Within PET-OMAD-S (machine-learned potential), HfGeS (P4/nmm) is found to have a heat of formation of -1.2 eV/atom.
Within r2SCAN, a (001) slab of CuTe8V4 (F-43m) (10.7 Å slab) is found to have a net magnetic moment μ of 0.5 μ_B/atom.
Within AM05, a (110) slab of Au5Cu (P4/mmm) (4.0 Å slab) is found to have a density of states within about 0.2 eV of the Fermi energy of 0.342 states/eV per atom.
A neutral La vacancy defect (8-fold site) in Al3Au8La3 (P-1) (relative to the pure elements, supercell of 28 atoms) was studied in PBEsol, where its E_f equals 3.5 eV.
A (100) slab of Cs4HITe (I4mm) (5.6 Å slab) was studied in r2SCAN, where its VBM depth below vacuum equals 2.9 eV.
A neutral Pt vacancy defect (site 1 of 4) in Pt4SSe5Te2 (P1) (relative to the pure elements, supercell of 24 atoms) was studied in OFR2 (remark: doubtful: it includes the strain energy of another functional's geometry), where its E_f equals 2.7 eV.
Within r2SCAN, a (110) slab of AgHfPd2 (P4/mmm) (4.8 Å slab) is found to have a surface energy σ of 1.4 J/m².
Experimentally, Ni2MnGa (L2_1, Fm-3m) has an ordered moment of 2.74 μB (for Mn, extrapolated to 0 K, polarised neutron scattering). Ni2MnGa (I4/mmm) was studied in r2SCAN-L, where its density of states within about 0.2 eV of the Fermi energy equals 0.391 states/eV per atom, its ⟨v_F⟩ equals 5.433 10⁵ m/s, its spin polarization ratio near the Fermi energy equals 10.62 % and its highest spin moment of any atom equals 3.387 μB.
Within RPA@r2SCAN, Ge2SeTe (P4/mmm) is found to have a mixing enthalpy with respect to Fm-3m GeTe and Fm-3m GeSe of 28.45 meV atom⁻¹.
Within HSE06, a (110) slab of S2TeTl2 (Cmc2_1) (17.8 Å slab) is found to have a VBM depth below vacuum of 4.8 eV.
InIr2Sc4 (C2/m) was studied in PBEsol, where its density of states within about 0.4 eV of the Fermi energy equals 0.606 states/eV per atom.
Cu substituting for Ge (site 2 of 2) in Ge3N4 (P31c) (1 in 12) was studied in r2SCAN, where its unit-cell parameter a equals 8.278 Å, its length of lattice vector c equals 5.929 Å, its average bond length at the dopant site (4 nearest neighbors) equals 1.887 Å and its lattice volume change on a per-atom basis equals 0.928 %.
Within PBEsol, the (11-20) surface of PbMn2O6 (P-31m) (9.8 Å film) (remark: not the ground state) is found to have a work function φ of 6.0 eV.
An ultrathin sheet of S4SnTe (C2/m) (5-layer) was studied in HSE12 (remark: doubtful: the cell may not be fully relaxed), where its CBM depth below vacuum equals 4.8 eV.
Within PBEsol, a Zn-on-Al substitution (4-fold site) in Al3La2Pt4Sn (P-4m2) (16.7% Zn-doped) is found to have a density of states within about 0.4 eV of the Fermi energy of 0.582 states/eV per atom.
Within r2SCAN, a Ga-on-Zn substitution (next to 1 S and 3 Te) in CdS2Te2Zn3 (R3m) (substituted fraction x = 1/12) is found to have a unit-cell parameter a of 4.155 Å, a length of lattice vector c of 41.23 Å, an average bond length at the dopant site (4 nearest neighbors) of 2.571 Å and a lattice volume change on a per-atom basis of 1.423 %.
Within PBE0-1/3, I6KRbSr2 (R3) is found to have a calculated largest eigenvalue gap in the neighborhood of the Fermi level of 6.362 eV and a calculated gap between the highest occupied and lowest unoccupied levels of 6.362 eV.
A (010) slab of Li2O3Ti (C2/c) (12.8 Å slab) was studied in HSEsol, where its calculated bandgap equals 3.4 eV.
Within HSE06, a (10-10) slab of AlHf2MgNi4 (P-3m1) (10.7 Å slab) is found to have a work function φ of 3.7 eV.
In experiments on Mo0.5W0.5Se2 (monolayer, P63/mmc), the optical gap is 1.65 eV (monolayer, 12 K, photoluminescence). Within MS1, MoSe4W (P-6m2) is found to have a calculated largest eigenvalue gap in the neighborhood of the Fermi level of 1.135 eV and a calculated gap between the highest occupied and lowest unoccupied levels of 1.135 eV.
A Sn-on-As substitution in scheelite-type AsLaO4 (substituted fraction x = 1/4) was studied in optB88-vdW (remark: doubtful: it includes the strain energy of another functional's geometry), where its ΔE_sub equals 1.6 eV.
Within HSE06, a (10-10) slab of CaGa4NiPd2 (R-3m) (3.6 Å slab) (remark: doubtful: it includes the strain energy of another functional's geometry) is found to have a surface energy σ of 1.2 J/m².
Within rev-vdW-DF2, a neutral Ga-on-Sb antisite (next to 1 Al and 3 Ga) in Al2Ga4P3Sb3 (Pm) (relative to the pure elements, supercell of 24 atoms) (remark: doubtful: it includes the strain energy of another functional's geometry) is found to have an E_f of 0.5 eV.
Within DD-RSH-CAM, CdGe2O7Sn (Imma) is found to have a calculated largest eigenvalue gap in the neighborhood of the Fermi level of 3.798 eV and a calculated gap between the highest occupied and lowest unoccupied levels of 3.798 eV.
Within HISS, a neutral S-on-Te antisite (site 1 of 2) in Cd4STe3 (P-4m2) (32 atoms/cell) is found to have a calculated largest eigenvalue gap in the neighborhood of the Fermi level of 1.678 eV and a calculated gap between the highest occupied and lowest unoccupied levels of 1.678 eV.
Within HSE06, a neutral O vacancy defect in Cs2F4O2Os (C2/m) (36 atoms/cell) is found to have a calculated gap between the highest occupied and lowest unoccupied levels of 1.479 eV, a M_tot per cell of 2 μB and a highest spin moment of any atom of 1.334 μB.
Within HISS, a (100) slab of As2Ga3In2Sb3 (Imm2) (4.3 Å slab) is found to have a calculated lowest direct band-gap energy E_dir of 1.368 eV.
Within WC, a (101) slab of BrSbSr2 (I4_1/amd) (11.6 Å slab) is found to have a calculated lowest direct band-gap energy E_dir of 1.326 eV.
Within r2SCAN, a Ru-on-Fe substitution in CoFeNi4 (P3m1) (11.1% Ru-doped) is found to have a unit-cell parameter a of 2.475 Å, a length of lattice vector c of 12.27 Å, an average bond length at the dopant site (12 nearest neighbors) of 2.532 Å and a lattice volume change on a per-atom basis of 0.474 %.
Within PET-OMAD-S (machine-learned potential), BaMgPb (P4/nmm) is found to have an arithmetic mean of the Voigt and Reuss shear moduli of 15.89 GPa, a modulus of elasticity (Hill average) of 39.60 GPa, a C11 of 55.53 GPa, a C12 of 9.15 GPa, a C13 of 16.01 GPa and a C33 of 41.19 GPa.
Within r2SCAN, a neutral Au vacancy defect (next to 12 Au) in Au4V (Fmmm) (30 atoms/cell) is found to have a density of states within about 0.4 eV of the Fermi energy of 0.476 states/eV per atom, a M_tot per cell of 0.052 μB and a highest spin moment of any atom of 2.119 μB.
Ga7In (I4/mmm) was studied in PET-OMat-S (machine-learned potential) (remark: doubtful: it relaxed to a cell whose proportions differ from the given one's by over 8%), where its C44 equals 3.54 GPa, its Γ-point frequency of the computational cell's topmost phonon branch equals 171.2 cm-1, its ΔE_mix vs. I4/mmm In and I4/mmm Ga equals 24.71 meV atom⁻¹, its Poisson's ratio from the Hill-averaged bulk and shear moduli equals 0.381, its aggregate compressional wave velocity V_P equals 3.165 km/s and its polycrystalline transverse sound velocity equals 1.388 km/s.